{"formula": "tetragonal Nb1 S2", "sg": "#141", "xc": "DFT-PBEsol", "formation energy [eV/atom]": -0.95, "experimental value": "Nb1 S2 (phase not stated): formation enthalpy = -1.23 eV/atom (298.15 K)"}
{"formula": "orthorhombic Ag3 In1 O2", "sg": "#67", "xc": "LAK", "remark": "doubtful: it includes the strain energy of another functional's geometry", "formation energy [eV/atom]": -0.40}
{"formula": "orthorhombic Pd1 Ru1 Sc1", "sg": "#74", "xc": "rSCAN", "remark": "doubtful: it includes the strain energy of another functional's geometry", "formation energy [eV/atom]": -0.49}
{"formula": "monoclinic In1 S1", "sg": "#12", "xc": "PBE+D3(BJ)", "formation energy [eV/atom]": -0.61, "experimental value": "In1 S1 (Pnnm): formation enthalpy = -0.729 eV/atom (298 K, combustion calorimetry)"}
{"formula": "tetragonal C2 Co1 Ni1", "sg": "#123", "xc": "DFT-PBE", "remark": "doubtful: it includes the strain energy of another functional's geometry", "formation energy [eV/atom]": 1.27}
{"formula": "cubic Te2 Zr1", "sg": "#205", "xc": "DFT (r2SCAN)", "remark": "doubtful: it includes the strain energy of another functional's geometry", "formation energy [eV/atom]": -0.76, "experimental value": "Te2 Zr1 (P-3m1): formation enthalpy = -294.1 kJ/mol (powder, 298.15 K, fluorine combustion calorimetry)"}
{"formula": "Pb4S2TeSe", "sg": "Pm", "xc": "rVV10", "formation energy [eV/atom]": -0.55}
{"formula": "Ba2TiSnO6", "sg": "P4/mmm", "xc": "rSCAN", "remark": "doubtful: it includes the strain energy of another functional's geometry", "formation energy [eV/atom]": -2.95}